Simulation summary

When Ni8AgAu [P2/m] is calculated with HSE06 hybrid DFT, the magnetic moment per atom is 0.72 μB/atom. We ran optB86b-vdW on Mn3CoFe2 [#10] ((010) in-plane biaxial strain of -1.5%, no out-of-plane cell relaxation) and found that its magnetic moment per atom is 0.00 μB/atom. When Ga4Cd2Ni2Lu3 [#59] is calculated with DFT (PBE), the magnetic moment per atom is 0.00 μB/atom. When Mn2FeSi2 [#71] (at the lattice parameters of FeTi2Si2) is calculated with r2SCAN meta-GGA, the magnetic moment per atom is 1.65 μB/atom. When C14H22CuN4 [#2] is calculated with SOGGA11, the magnetic moment per atom is 0.02 μB/atom. We ran HSE12s on M'-type TaGdO4 and found that its magnetic moment per atom is 1.17 μB/atom. In the lab, TaGdO4 (C2/c) shows a saturation moment per atom of 1.147 μB (powder, saturating magnetisation at 2 K and 9 T). We ran HSE12s on VHf2S6 [#148] (3 GPa) and found that its magnetic moment per atom is 0.15 μB/atom. We ran rMS-RPBEl on FeLu2O4 [#139] and found that its magnetic moment per atom is 0.35 μB/atom. When ZnV2O4 [R3m] (spins ferromagnetic) is calculated with MS1, the magnetic moment per atom is 0.45 μB/atom. When Ag3Ti2 [#129] is calculated with DFT (PBEsol), the magnetic moment per atom is 0.11 μB/atom. When Co5MgBaP2 [#123] is calculated with DFT (PBEsol), the magnetic moment per atom is 0.34 μB/atom. We ran HSE06 hybrid DFT on MnFe2Si [Fm-3m] (+1.5% biaxial strain in the (001) plane) and found that its magnetic moment per atom is 1.89 μB/atom. Experiment gives unstrained MnFe2Si (Fm-3m) a saturation moment per atom of 0.4625 μB (2 K, spontaneous magnetization). When Ba2Ni3Sb2O2 [I4/mmm] is calculated with DFT (PBEsol) (remark: doubtful), the magnetic moment per atom is 0.07 μB/atom. When InNi4Pt [#187] is calculated with DFT (PBEsol), the magnetic moment per atom is 0.13 μB/atom. When CrMg4STe4 [#82] is calculated with rVV10+SOC, the magnetic moment per atom is 0.40 μB/atom. When hexagonal Gd2O2S [P-3m1] (+0.75% biaxial strain in the (11-20) plane) is calculated with HSE03, the magnetic moment per atom is 2.80 μB/atom. We ran r2SCAN meta-GGA on VNaS2 [#160] (uniaxial strain ∥ [11-20]: +2%) (remark: not the ground state) and found that its magnetic moment per atom is 0.50 μB/atom. We ran WC on HgAgCr4Se8 [#216] (↑↑↓↓) and found that its magnetic moment per atom is 0.00 μB/atom. When Ni2PdPtCo4 [#65] (10 GPa) is calculated with MVS, the magnetic moment per atom is 1.26 μB/atom. We ran r2SCAN meta-GGA on Co2Ni3Pd3 [P2/m] (-1% uniaxial strain along [010]) and found that its magnetic moment per atom is 0.89 μB/atom. We ran DFT-LDA on Co7Mn [#225] ((110) plane strained biaxially by +1%) and found that its magnetic moment per atom is 1.35 μB/atom. We ran MS2 on D03 Fe3Ge (+1.5% uniaxial deformation along [111], cell otherwise fixed) and found that its magnetic moment per atom is 1.54 μB/atom. Measurements on unstrained Fe3Ge (Fm-3m) find a saturation moment per atom of 1.323 μB (saturation magnetisation). When Al3Co4Ta [#139] is calculated with r²SCAN+rVV10, the magnetic moment per atom is 0.28 μB/atom. When Na2IrF6 [P-31m] is calculated with PBEsol+SOC, the magnetic moment per atom is 0.03 μB/atom.